DFT results

In2AlBAs4 (space group Amm2), +2.25% (001) biaxial strain, out-of-plane dimension fixed; N12 (remark: without LO-TO splitting); ω_max(Γ): 498 1/cm
In4Au4BiSb3 (space group P-43m), lattice parameters set to In4Ni4BiSb3 values; MACE-MPA-0 (machine-learned potential) (remark: without LO-TO splitting); ω_max(Γ): 206 1/cm
LaPtSn2Si (space group I4mm); r²SCAN (remark: without LO-TO splitting); ω_max(Γ): 371 1/cm
Pt2CuGa (space group Pmmm); MACE-MPA-0 (machine-learned potential) (remark: without LO-TO splitting); ω_max(Γ): 191 1/cm
V2Al (space group Cmcm); PET-OMat-S (machine-learned potential) (remark: without LO-TO splitting); ω_max(Γ): 377 1/cm
delafossite cuprous ferrite; r²SCAN (remark: without LO-TO splitting); ω_max(Γ): 683 1/cm; vs experiment: highest zone-centre phonon 692 cm⁻¹ (delafossite 3R rhombohedral, single crystal, 300 K, polarized micro-Raman)
MgCd2ZnTe4 (space group R3m); GGA-PBEsol (remark: without LO-TO splitting); ω_max(Γ): 267 1/cm
Ag2Fe2TeS3 (space group C2); MACE-MPA-0 (machine-learned potential) (remark: not the ground state; without LO-TO splitting); ω_max(Γ): 337 1/cm
Sc2PN (space group P4/mmm), at a pressure of 4.5 GPa; HSE (remark: without LO-TO splitting); ω_max(Γ): 474 1/cm
Cu2SiO3 (space group Cmc21); GGA-PBEsol (remark: without LO-TO splitting); ω_max(Γ): 1152 1/cm
CdSc2O4 (space group P-42m), lattice parameters set to CdGa2O4 values; SevenNet-l3i5 (machine-learned potential) (remark: without LO-TO splitting); ω_max(Γ): 676 1/cm
CrB-type yttrium monosilicide, under uniaxial strain of +0.8% in the [100] direction; GGA-PBEsol (remark: without LO-TO splitting); ω_max(Γ): 350 1/cm
In3AlP3As (space group Amm2), (010) biaxial strain, ε = -2.4%; r²SCAN (remark: without LO-TO splitting); ω_max(Γ): 407 1/cm
TaWCN (space group P-6m2); GGA-PBEsol (remark: without LO-TO splitting); ω_max(Γ): 743 1/cm
Ca2Hf3O8 (space group C2/m); r²SCAN (remark: without LO-TO splitting); ω_max(Γ): 661 1/cm
RbCsTe (space group P4/nmm); PBEsol+D3 (remark: without LO-TO splitting); ω_max(Γ): 96 1/cm